Computed values

## perovskite NaOsO3
r2SCANh results
μ_spin(Os): 1.19 μ_B
experiment: ordered moment 1 μB (for Os, by neutrons and x-rays)